Computed values

copper aluminum vanadium oxide (Cu4AlVO6) (F222)
functional: DFT-LDA
remark: doubtful: it includes the strain energy of another functional's geometry
formation energy: -1.62 eV atom⁻¹

In4BP5 (Cm)
functional: DFT (PBE)
V/N: 22.9 Å³ per atom

germanium carbide (P3m1), -1.5% biaxial strain parallel to (0001)
functional: DFT (PBEsol)
V/N: 11.6 Å³ per atom

marcasite-type osmium diphosphide
functional: PET-MAD-S 1.6 (machine-learned potential)
V/N: 14.7 Å³ per atom
expt.: volume 14.64 Å³/atom (diffraction)

shandite-type Co3InSnS2
functional: DFT (PBEsol)
V/N: 15.2 Å³ per atom

Co-Ni-Sn compound CoNiSn2 (Pmm2), ε_[100] = -1.2%, uniaxial
functional: DFT (PBE)
net magnetization: 0.11 μ_B/atom

magnesium zinc sulfide (MgZn4S5) (R3m)
functional: PET-OMat-S (machine-learned potential)
remark: without LO-TO splitting
highest phonon wavenumber at q = 0 (without LO–TO splitting): 386 cm-1

B2 LiHg, ε_[110] = -1.5%, uniaxial
functional: PET-OMat-S (machine-learned potential)
V/N: 18.3 Å³ per atom
expt.: unstrained LiHg (Pm-3m): volume 17.76 Å³/atom (diffraction)

Sc2AuGaGe2 (Pmm2)
functional: MACE-MPA-0 (machine-learned potential)
bulk modulus B0: 89 GPa

Mg2Pb3S4Se (Imm2)
functional: DFT (PBEsol)
lattice parameter along the a axis: 3.956 Å
b: 5.777 Å
length of lattice vector c: 20.25 Å
ρ_calc: 6.297 g/cm³
mean NN distance: 2.737 Å

Al2ScN3 (P3m1), +4.5% uniaxial strain along [1-100]
functional: DFT (PBEsol)
average strain perpendicular to the loading direction: -1.453 %

magnesium zinc oxide (MgZn4O5) (R3m), -0.75% biaxial strain parallel to (0001)
functional: PET-OMAD-S (machine-learned potential)
strain energy: 1.012 meV per atom
average in-plane normal stress (+ tensile, − compressive): -1.818 GPa

Ga5N2As3 (C2), -3% biaxial strain parallel to (100)
functional: DFT (PBEsol)
V/N: 16.7 Å³ per atom

HfSiC2 (R3m), -3% biaxial strain in the (0001) plane
functional: DFT (PBEsol)
remark: doubtful
strain energy: 27.42 meV per atom

GeBiSbTe4, nanosheet, strained +2% along both in-plane axes
functional: HSE06@PBE
remark: doubtful
electron affinity (EA): 5.09 eV

Pb2O3 (P21/c)
functional: HSE06@PBE
calculated min. direct gap: 2.115 eV